First-principles data

crystal & symmetry & experiment & method & remark & heat of formation [eV/atom] \\
\hline
LuPdSn & P-62m & - & HSE06 & doubtful: it includes the strain energy of another functional's geometry & -1.05 \\
orthorhombic Re2Fe2TiSc & Imm2 & - & r2SCAN+rVV10 & doubtful & -0.19 \\
Hf2AgCu & P4mm & - & PBEsol & - & -0.14 \\
trigonal Sn2In7 & P-31m & - & PET-OMat-S (machine-learned potential) & - & 0.00 \\
tetragonal TaScO4 & I-4m2 & - & vdW-DF-cx & doubtful: it includes the strain energy of another functional's geometry & -3.40 \\
Ca2In4S7O & R3m & - & LDA & doubtful: it includes the strain energy of another functional's geometry & -1.20 \\
tetragonal ordered In0.25Al0.75Sb & I-42m & - & WC & doubtful: it includes the strain energy of another functional's geometry & -0.12 \\
orthorhombic ZnSn3Se4 & Amm2 & - & PET-OMat-S (machine-learned potential) & - & -0.41 \\
monoclinic ordered Cs0.5K0.5AsO2 & C2 & - & PBEsol & - & -1.49 \\
rhombohedral ordered In0.5Ga0.25Al0.25As & R3m & - & PBEsol & - & -0.26 \\
cubic ordered Sn0.375Si0.625 & P-43m & - & LDA & - & 0.13 \\
rhombohedral InLiNa2Br6 & R3 & - & PET-MAD-S 1.6 (machine-learned potential) & - & -1.59 \\
cubic Fe2W & Fd-3m & - & r2SCAN & - & 0.14 \\
Co6ZnGaPb4 & P6/mmm & - & r2SCAN & doubtful: the cell isn't fully relaxed & 0.29 \\
trigonal SrRbSbCl6 & P312 & - & MS-B86bl & - & -1.65 \\
NaBiHf2O6 & R3 & - & PBEsol & - & -2.69 \\
orthorhombic Ga2Al3N4P & Imm2 & - & PBEsol & - & -0.85 \\
tetragonal Ag2LaMg2 & I4/mmm & - & PBEsol & - & -0.23 \\
Ru3Ni2 & Cmmm & - & PET-OMat-S (machine-learned potential) & - & 0.15 \\
orthorhombic GaKO2 & Pna21 & - & r2SCAN+rVV10 & - & -2.08 \\
tetragonal AgLi2Y3 & P4/mmm & - & PET-MAD-S 1.6 (machine-learned potential) & - & -0.05 \\
tetragonal Pd3Zr & I4/mmm & Pd3Zr (P63/mmc): formation enthalpy = -338 kJ/mol & PET-OMAD-S (machine-learned potential) & - & -0.80 \\
cubic AuNa3O & Pm-3m & - & LDA & - & -0.87 \\
hexagonal ordered YNiGe0.5Si0.5 & P-6m2 & - & PBEsol & - & -0.81 \\
Al2SeSBr2 & P-1 & - & LDA & doubtful: it includes the strain energy of another functional's geometry & -1.16 \\
orthorhombic NbTi5C2N4 & Amm2 & - & r2SCAN+SOC & doubtful: it includes the strain energy of another functional's geometry & -1.07 \\
rhombohedral SnAg5 & R32 & - & r2SCAN+D3(BJ) & - & 0.00 \\
tetragonal PbZnCu2S4 & I-42m & - & LDA & doubtful: it includes the strain energy of another functional's geometry & -0.45 \\
GaPSe4 & P-42c & - & PET-OMat-S+D3(BJ) (machine-learned potential) & doubtful: it relaxed to a cell whose proportions differ from the given one's by over 8% & -0.24 \\
orthorhombic Al6NbTi & Cmmm & - & LAK & - & -0.46 \\
orthorhombic Ru5CoWTa & Immm & - & r2SCAN & - & -0.07 \\
Mn2As & P4/nmm & - & HSE06 & doubtful & -0.30 \\